First-principles data

InGa₅N₆ in P3m1, trigonal
functional: r2SCAN+D3(BJ)+SOC
theoretical direct gap E_g,dir: 1.090 eV

Ra₂LaSbO₆ in R3̄, rhombohedral
functional: r²SCAN
remark: doubtful: the cell may not be fully relaxed; without LO-TO splitting
ω_max(Γ): 718 cm⁻¹

ZrCuGe in P-62m
functional: r²SCAN
average volume per atom: 16 Å³ per atom

ScBiSbInO₆ in R3, rhombohedral
functional: r²SCAN
frequency of the lowest Γ-point optical mode (negative values denote imaginary frequencies): 61.12 cm⁻¹
average high-frequency dielectric constant: 4.590
polarization-averaged long-wavelength refractive index: 2.143
birefringence (n_e − n_o): -0.087

K2SbO3F in I4mm
functional: HSE
average volume per atom: 15 Å³ per atom

full-Heusler TiNi₂In
functional: r²SCAN
E_form: -0.4 eV per atom
expt.: formation enthalpy = -114 kJ/mol (by high-temperature direct reaction calorimetry)

ordered MgS₀.₅Te₀.₅ in I4̄2d, tetragonal
functional: r²SCAN
unit-cell parameter a: 6.066 Å
c-axis lattice parameter: 11.99 Å
ρ: 3.135 g cm⁻³
average nearest-neighbor distance: 2.549 Å
minimum distance from Te to its nearest neighbors: 2.778 Å
distance from Te to its farthest first-shell neighbor: 2.778 Å

GaBP2 in P-4m2, +1.6% uniaxial strain along [100], other dimensions held
functional: GW (G₀W₀@HSE06)
theoretical energy gap: 1.5 eV

ScIn₂N₃ in Cmc2₁, orthorhombic
functional: AK13
hole eff. mass (directional harmonic avg.): 0.863 m₀

LiBaN in P4₂/mmc, tetragonal
functional: PET-OMat-S (machine-learned potential)
E_form: -0.4 eV per atom

Cd₅MgS₄Te₂ in P3m1, trigonal
functional: r²SCAN
effective mass of electrons: 0.15 m₀

NaAgAlF₆ in C2, monoclinic
functional: DFT-LDA
E_form: -2.7 eV per atom